Calculated properties

LiIO3 [R-3] by r2SCAN+rVV10 -> calculated E_gap 3.61 eV [experiment: LiIO3 (P63): band gap = 4.0 eV (room-temperature experimental gap)]
Cs2TlSbCl6 [C2/m, monoclinic] by r2SCAN+rVV10 -> volumetric mass density 3.87 g/cm^3, energy above the convex hull of competing phases 25 meV per atom, crystal binding energy relative to isolated atoms 3.11 eV/atom
KAl(SO4)2 [P-3m1] by DFT-r2SCAN -> calculated smallest direct gap 6.60 eV
Cs2HgSnTe4 [I-42m, tetragonal] by r2SCAN+rVV10 -> volume per atom 38.8 Å³ per atom
iron antimonate [P-421m, tetragonal] by r2SCAN+U -> calculated smallest direct gap 2.44 eV
Sr2SiS4 [Fd-3m, cubic] by r2SCAN+rVV10 -> volume per atom 25.0 Å³ per atom
copper aluminum disulfide [P3m1, trigonal] by DFT-HSE06 -> calculated E_gap 2.29 eV [experiment: CuAlS2 (I-42d): band gap = 3.5 eV (optical absorption and thermoreflectance)]
arsine [R3, rhombohedral] by rev-vdW-DF2 -> magnetic moment per atom 0.00 μB/atom
Rh2PdSn [Fm-3m, cubic] by DFT-r2SCAN -> formation energy from the elements -0.27 eV/atom
NaRuF6 [F-43m] by DFT-r2SCAN -> magnetic moment per atom 0.00 μB/atom
CoF3 [C2/c] by PBE+U -> volumetric mass density 3.61 g/cm^3 [experiment: CoF3 (R-3c): density = 3.89 g/cm³ (293 K)]
silver bismuth telluride [R-3m, rhombohedral] by DFT-r2SCAN -> calculated smallest direct gap 1.24 eV [experiment: AgBiTe2 (rocksalt (B1), Fm-3m): band gap = 0.3 eV]
CoPt2O6 [P42/mnm, tetragonal] by r2SCAN+U -> maximum local moment m_max 2.92 μB, magnetic polarization J 0.61 T, absolute DOS spin polarization at EF 34 %, energy advantage of parallel spin alignment over the best alternative arrangement 8 meV per magnetic atom
Ca2CrF6 [Pmma, orthorhombic] by r2SCAN+U -> formation energy from the elements -3.67 eV/atom
Hg2MnTeO6 [R-3, rhombohedral] by DFT-HSE06 -> magnetic moment per atom 0.00 μB/atom
Th2ICl7 [C2] by r2SCAN+rVV10 -> magnetic moment per atom 0.00 μB/atom
MgCoFe4O8 [C2/m, monoclinic] by r2SCAN+U -> formation energy from the elements -1.85 eV/atom
CePt4Al4 [P63/mmc] by DFT-r2SCAN -> volumetric mass density 10.72 g/cm^3, energy above the convex hull of competing phases 54 meV per atom, crystal binding energy relative to isolated atoms 5.64 eV/atom, electronic DOS g(EF) 0.70 per eV per atom
CsZn2AlTe4 [Cmc21, orthorhombic] by DFT-HSE06 -> calculated smallest direct gap 1.54 eV
UAu2Cd2 [I4/mmm] by DFT-PBE -> volumetric mass density 12.40 g/cm^3, crystal binding energy relative to isolated atoms 2.86 eV/atom, electronic DOS g(EF) 1.01 per eV per atom
Ba8Rh7 [Pm-3m] by DFT-r2SCAN -> volume per atom 28.2 Å³ per atom
Ra2Ba2Ta2O9 [P63/mmc, hexagonal] by DFT-r2SCAN -> formation energy from the elements -3.18 eV/atom
lithium hydroxide chloride [P4mm, tetragonal] by r2SCAN+rVV10 -> volumetric mass density 1.96 g/cm^3, energy above the convex hull of competing phases 6 meV per atom, crystal binding energy relative to isolated atoms 3.80 eV/atom
Sr2FeRuO6 [P4/mmm, tetragonal] by DFT-r2SCAN -> volumetric mass density 5.95 g/cm^3, energy above the convex hull of competing phases 45 meV per atom, crystal binding energy relative to isolated atoms 5.34 eV/atom, electronic DOS g(EF) 0.17 per eV per atom
CsH [Cmcm] by DFT-r2SCAN -> formation energy from the elements -0.24 eV/atom [experiment: CsH (cubic, Fm-3m): formation enthalpy = -50 kJ/mol]
dittmarite-type KMnPO4·H2O by r2SCAN+U+rVV10 -> maximum local moment m_max 4.21 μB, magnetic polarization J 0.00 T, energy advantage of parallel spin alignment over the best alternative arrangement -10 meV per magnetic atom
GdMgAu2 [P4/mmm, tetragonal] by DFT-PBE -> maximum local moment m_max 6.98 μB, magnetic polarization J 0.97 T, absolute DOS spin polarization at EF 9 %, energy advantage of parallel spin alignment over the best alternative arrangement 0.3 meV per magnetic atom
CsCrBr2Cl [C2221, orthorhombic] by r2SCAN+rVV10 -> volumetric mass density 4.31 g/cm^3, energy above the convex hull of competing phases -1 meV per atom, crystal binding energy relative to isolated atoms 3.37 eV/atom
LiBaSb [P-6m2, hexagonal] by HSEsol -> volume per atom 30.9 Å³ per atom [experiment: LiBaSb (P63/mmc): volume = 31.22 Å³/atom (293 K, diffraction)]
BaNiN [P42/mmc, tetragonal] by r2SCAN+rVV10 -> volumetric mass density 6.35 g/cm^3, crystal binding energy relative to isolated atoms 4.54 eV/atom, electronic DOS g(EF) 0.414 per eV per atom
HfTa2B7 [C2/m] by DFT-r2SCAN -> volume per atom 9.1 Å³ per atom
ScMoI2Br4 [Pmma] by r2SCAN+U+rVV10 -> magnetic moment per atom 0.00 μB/atom